[r²SCAN] Pb₂STe (R-3m), ordered R3m structure with 50% unlike-atom pairs: relative energy vs. the R-3m ordering with 25% heteroatomic pairs = -0.908 meV atom⁻¹
[r²SCAN] TiMo₃ (R-3m): near-Fermi-level density of states (DOS, window half-width ≈ 0.2 eV) = 0.771 states/eV per atom, average band velocity magnitude at EF = 5.468 10⁵ m/s
[r2SCAN0] CdZnSSe (P6₃mc): theoretical min. direct gap = 3.161 eV; vs measured: Cd0.5Zn0.5S0.5Se0.5 (wurtzite, P63mc): band gap = 2.43 eV (film, 300 K, optical transmission)
[rVV10] HfWS₂Se₂ (Cm): mean distance between the tungsten site and the 6 closest atoms = 2.543 Å
[HSE] B2 CaO, under 4 GPa: a-axis lattice constant = 2.884 Å, crystal density = 3.884 g cm⁻³, ⟨dNN⟩ = 2.497 Å, shortest center-to-vertex distance in the Ca coordination polyhedron = 2.497 Å, maximum first-shell Ca–neighbour separation r_max = 2.497 Å, relative volume change = -3.130 %; vs measured: CaO (lime, cubic, Fm-3m) at ambient pressure: density = 3.3 g/cm³
[GGA-PBEsol] Ta₁₂Os₃Ru (I4/mmm): V/N = 16.6 A^3/atom
[GGA-PBEsol] CaAu₄Bi₂ (R-3m): theoretical electronic band gap = 0.00 eV
[LDA] C₂H₆Zn (P2₁/c), under 2 GPa: electron effective mass = 0.56 mₑ
[HSE] MgYAg₂ (P6₃/mmc): theoretical electronic band gap = 0.00 eV
[r²SCAN] CdSr₂MoO₅ (Immm): electron effective mass = 1.23 mₑ
[GGA-PBEsol] CoNi7 (Fm-3m), -1.5% biaxial strain in the (001) plane: near-Fermi-level density of states (DOS, window half-width ≈ 0.2 eV) = 1.546 states/eV per atom, degree of spin polarisation around EF = -80.11 %, largest local magnetic moment (spin contribution) = 1.670 μ_B, strain-induced change in total energy = 4.783 meV atom⁻¹, half-trace of the in-plane stress tensor (compression negative) = -4.965 GPa
[optB88-vdW] RuSb4 (C2221): V/N = 27.2 A^3/atom